DFT results

nickel metavanadate (P4_2/mnm) was studied in r2SCAN+U+rVV10, where its volume equals 9.7 Å^3/atom. In experiments on NiV2O6 (P-1), the volume is 10.88 Å³/atom (diffraction).
ordered ZnSe0.2S0.8 (I-4) was studied in r2SCAN+rVV10, where its volume equals 19.9 Å^3/atom.
Ta2V3Mn (R-3m) was studied in PBEsol, where its volume equals 14.1 Å^3/atom.
Within r2SCAN, NaBa4Ga2B8O18Br3 (P42nm) is found to have a volume of 14.4 Å^3/atom.
orthorhombic bismuth tantalate was studied in r2SCAN, where its volume equals 13.9 Å^3/atom. In experiments on it, the volume is 13.72 Å³/atom (diffraction).
Within r2SCAN, K2Ni12As7 (P-6) is found to have a volume of 14.1 Å^3/atom. In the lab, it shows a volume of 13.72 Å³/atom (diffraction).
Within r2SCAN, Nb3Mo (Pm-3n) is found to have a volume of 17.7 Å^3/atom.
CaSb2Te4 (R-3m) was studied in r2SCAN+rVV10, where its volume equals 32.9 Å^3/atom.
Within r2SCANh, Y7InTa24N48 (Cm) is found to have a volume of 11.3 Å^3/atom.
Within r2SCAN, AgHgGaS3 (Cm) is found to have a volume of 23.0 Å^3/atom.
arsenopyrite-type rhodium diantimonide was studied in r2SCAN, where its volume equals 22.2 Å^3/atom. In experiments on it, the volume is 21.58 Å³/atom (diffraction).
zinc-blende BePo (F-43m) was studied in r2SCAN+rVV10, where its volume equals 25.1 Å^3/atom.
ordered Mg0.8Hg0.2S (I-4) was studied in r2SCAN+rVV10, where its volume equals 23.0 Å^3/atom.
Within r2SCAN, SrSi2O5 (Cmce) is found to have a volume of 10.2 Å^3/atom.
Within r2SCAN+rVV10, Ca3TeO6 (P21/c) is found to have a volume of 12.8 Å^3/atom.
ordered Mg0.6Hg0.4Se (I-4m2) was studied in r2SCAN+rVV10, where its volume equals 27.2 Å^3/atom.